DFT results

We ran r2SCAN meta-GGA on Co2PtNiSi4 (Pm) and found that its E_form is -0.53 eV atom⁻¹. We ran PET-OMat-S (machine-learned potential) on a neutral Ru-on-Mo antisite in MoRuP (P31m) (27-atom cell, from the pure elements) and found that its formation enthalpy is 0.25 eV. We ran r2SCAN meta-GGA on a F_O center (site 4 of 8) in ordered Mg0.75Zn0.25O (Cm) (12.5% F substitution) and found that its lattice parameter along the a axis is 10.48 Å, its lattice constant b is 3.513 Å, its c-axis lattice parameter is 10.50 Å, its average distance from the dopant site to its 5 nearest neighbors is 2.209 Å and its ΔV_atom/V_atom is 4.179 %. When VCoSb (F-43m) is calculated with GGA-PBEsol (remark: doubtful), the density of electronic states g(E) within roughly 0.4 eV on either side of the Fermi level is 1.012 states/eV per atom and the degree of spin polarisation around E_F is 82.47 %. When a Sn_Sb center in B2SbAs (P-4m2) (1 of 8 replaced) is calculated with rSCAN (remark: doubtful: it includes the strain energy of another functional's geometry), the substitutional energy is 0.73 eV. In experiments on bulk AlP (cubic, F-43m), the smallest direct gap is 3.6 eV (4.2 K, at Γ point). When wurtzite AlP(11-20) surface (P63mc) (7.7 Å thin film) is calculated with DFT-LDA, the calculated smallest valence-to-conduction band gap at the same k-point is 1.816 eV. We ran PBE+D3(BJ) on Cu2InGaO4 (P-3m1) and found that its E_form is -1.18 eV atom⁻¹. When CeLaTe6 (Amm2) is calculated with PBE+D3, the magnetic moment is 0.08 μB per atom. When the (010) surface of HfTiSi2 (P21/m) (5.5 Å film) is calculated with DFT-LDA, the density of electronic states g(E) within roughly 0.2 eV on either side of the Fermi level is 0.531 states/eV per atom. We ran revTPSS on ordered CdSe0.5S0.5 (Pmn21) and found that its calculated bandgap is 0.89 eV. We ran PBE+D3(BJ) on P substituting for Se (site 3 of 4) in Hf3ZrSe8 (P2/m) (1 in 16) and found that its lattice parameter along the a axis is 6.433 Å, its lattice constant b is 3.715 Å, its c-axis lattice parameter is 11.97 Å, its average distance from the dopant site to its 3 nearest neighbors is 2.551 Å and its ΔV_atom/V_atom is -1.934 %. When a Zn_Al center in Ti2AlN MAX phase (1 of 8 replaced) is calculated with GGA-PBEsol, the density of electronic states g(E) within roughly 0.4 eV on either side of the Fermi level is 0.450 states/eV per atom. When a neutral Si vacancy in α-ZrSi (Pnma) (32-atom cell) is calculated with GGA-PBEsol, the density of electronic states g(E) within roughly 0.4 eV on either side of the Fermi level is 0.451 states/eV per atom. Experimentally, undoped BiSI (Pnma) has a band gap of 1.5 eV (powder, room-temperature diffuse reflectance). We ran r2SCAN meta-GGA on a neutral I vacancy in BiSI (Pnma) (24-atom cell) and found that its calculated largest eigenvalue gap in the neighborhood of the Fermi level is 1.504 eV and its calculated ε(lowest unoccupied) − ε(highest occupied) is 0.000 eV. We ran r²SCAN+D3(BJ) on a sheet of PdPtSTe (R3m) (1 layer) and found that its cleaving energy is 0.83 J m⁻². When a Hf_Zr center (next to 6 Ge and 4 Si) in ZrTiSi2Ge2 (P2) (1 of 4 replaced) is calculated with GGA-PBEsol, the density of electronic states g(E) within roughly 0.4 eV on either side of the Fermi level is 0.347 states/eV per atom. When the (100) surface of TaNiAl2 (I-4m2) (3.7 Å film) is calculated with GGA-PBE (remark: doubtful), the density of electronic states g(E) within roughly 0.2 eV on either side of the Fermi level is 0.493 states/eV per atom. When CoNi3Si8 (Pm-3m) is calculated with DFT-LDA, the density of electronic states g(E) within roughly 0.4 eV on either side of the Fermi level is 0.200 states/eV per atom. When a neutral Vac_Te center (next to 3 Mo) in WMoSe2Te2 (P3m1) (24 atoms per supercell, pure elements as reference) is calculated with SevenNet-l3i5 (machine-learned potential) (remark: doubtful: it includes the strain energy of another functional's geometry), the formation enthalpy is 1.67 eV. When Li3Al2GaO6(010) surface (C2/m) (4.3 Å thin film) is calculated with vdW-DF-C09, the E_vac − E_VBM is 5.50 eV. When a (111)-oriented film of La3In (roughly 9 Å in thickness, outermost In sites occupied by Sn) is calculated with DFT-LDA, the density of electronic states g(E) within roughly 0.2 eV on either side of the Fermi level is 1.234 states/eV per atom. We ran PET-OMat-S (machine-learned potential) on PdNiGeSi (Pmc21) and found that its mean atomic volume is 14.4 Å3/atom. When a neutral Vac_Li center in Li2BaTa2O7 (I4/mmm) (24-atom supercell) is calculated with PBE0 (remark: doubtful), the net magnetic moment of the simulation cell (spin only) is 0.500 μ_B and the maximum local spin moment is 0.163 μ_B. We ran HSE06@PBE on a neutral Zn_Te center in Zn3SSeTe (P3m1) (24-atom supercell) and found that its calculated ε(lowest unoccupied) − ε(highest occupied) is 0.000 eV.